DFT results

Ge1 Sc2 Y1 (Cmcm)
functional: r²SCAN
maximum on-site magnetic moment: 0.35 μB
volume magnetization μ_0M: 0.00 T
absolute DOS spin polarization at E_F: 0.00 %
energy of the lowest non-ferromagnetic order relative to the ferromagnetic state: -31 meV per magnetic atom

O12 V6 W1 (R3̄)
functional: r²SCAN
crystallographic density D_x: 5.91 g/cc
formation energy ΔE_cp relative to the most competing phases: 56 meV atom⁻¹
atomisation energy per atom: 6.23 eV/atom

Fe3 Ga1 Nb1 Zr1 (P3̄m1), double counting: fixed, bands: r2scan, kelvin: 600
functional: r²SCAN+DMFT at 600 K with a fixed double counting, paramagnetic
paramagnetic DMFT band gap: 0.0 eV
largest long-lived local moment of the paramagnet along a single axis from dynamical mean-field theory: 1.06 μB
largest DMFT instantaneous on-site magnetic moment (z component): 2.04 μB

MnFe6In4TiO18 (P21212)
functional: r²SCAN+U
shear modulus of elasticity: 72 GPa
elastic modulus: 191 GPa

(CH3Cl)2(Cl2) (P21/c)
functional: HSE06
calculated E_g^dir: 4.55 eV

Cu2 Si1 (Cmcm)
functional: the learned potential PET-MAD, at its own relaxed structure and not DFT's
equilibrium volume predicted by a machine-learned interatomic potential: 11.90 Å3/atom
formation energy ΔE_f with structures relaxed and evaluated by a machine-learned interatomic potential: 0.019 eV/atom
ML-potential decomposition energy (negative if stable, all structures relaxed with the same potential): 88 meV atom⁻¹

Sc3GaN4 (Pmn21)
functional: r²SCAN
mean atomic volume: 11.6 Å3/atom

Fe1 Ga1 (Pm3̄m), double counting: fixed, bands: r2scan, kelvin: 600
functional: r²SCAN+DMFT at 600 K with a fixed double counting
smaller of the magnetic-ion shares of the valence and conduction band edge states in DMFT, taken as 0 when no gap exists or a wide band sets it: 0.00 %

Ge1 O4 V1 (Cmmm)
functional: r²SCAN
maximum on-site magnetic moment: 0.76 μB
volume magnetization μ_0M: 0.00 T
energy of the lowest non-ferromagnetic order relative to the ferromagnetic state: -24 meV per magnetic atom

Ni1 O5 Si1 Ti1 (Pnma)
functional: r²SCAN+U
calculated E_g^dir: 3.55 eV

α-PbO2-type germania
functional: r²SCAN+U
mean atomic volume: 9.1 Å3/atom
experiment: GeO2 (P42/mnm): volume = 9.26 Å³/atom (diffraction)

B2 cesium auride
functional: r²SCAN
bulk modulus B_0: 14 GPa

S6 Sb2 Si3 (I4̄3m)
functional: r²SCAN+rVV10
remark: the crystal is unstable
reaction energy for loss of solid sulfur: 0.94 eV per S atom

Au1 Cr1 Cu1 O5 (P2₁/m)
functional: r²SCAN+U
net spin moment: 0.00 Bohr magnetons per atom

ordered Cs₀.₄K₀.₂Li₀.₄I (C2/m)
functional: HSE06
calculated E_g^dir: 4.81 eV

As2 Ga1 Mn1 (I4̄2d)
functional: r²SCAN
calculated E_gap: 0.00 eV

F2 O1 Pt1 (P2₁/c)
functional: r²SCAN+rVV10
formation energy: -1.16 eV/atom

Be1 C1 N2 (Pbcm)
functional: HSE06
calculated E_g^dir: 2.63 eV

Mn2O2(SO4) (R3m)
functional: r²SCAN+U
remark: the magnetic order is undecided
maximum on-site magnetic moment: 3.75 μB
volume magnetization μ_0M: 0.75 T
absolute DOS spin polarization at E_F: 100 %
energy of the lowest non-ferromagnetic order relative to the ferromagnetic state: 3 meV per magnetic atom

Se5 Si1 V2 (C2/m)
functional: r²SCAN+rVV10
formation energy: -0.76 eV/atom

Ge3 Se4 (C2/m)
functional: r²SCAN+rVV10
formation energy: -0.14 eV/atom

At1 Cr1 Se1 (Pmmn)
functional: HSE06
calculated E_gap: 0.57 eV

Be1 Bi1 Ni1 O4 (Pnma)
functional: r²SCAN+U
net spin moment: 0.14 Bohr magnetons per atom

Sm2Mn2Co15 (R-3m), (10-11) surface
functional: r²SCAN
work function: 3.67 eV

Ba1 S2 Se1 (P4̄2₁m)
functional: r²SCAN+rVV10
bulk modulus B_0: 42 GPa

Co4 Fe5 Sn1(0001) surface (R3̄m)
functional: r²SCAN
work function: 4.53 eV

Hf1 N5 Sr1 Y3 (Immm)
functional: r²SCAN
calculated E_g^dir: 0.56 eV

As1 Ir1 Ti1 (Pnma)
functional: r²SCAN+rVV10
net spin moment: 0.00 Bohr magnetons per atom

Cu2MoO5 (Cmce)
functional: r²SCAN+U
formation energy: -1.33 eV/atom

C1 Ge1 Zn1 (P2₁/c)
functional: r²SCAN
net spin moment: 0.00 Bohr magnetons per atom

Cr3 H12 K2 Na1 (C2/c)
functional: HSE06
calculated E_g^dir: 3.23 eV

ScS (scandium monosulfide) (P6₃/mmc)
functional: r²SCAN+rVV10
net spin moment: 0.00 Bohr magnetons per atom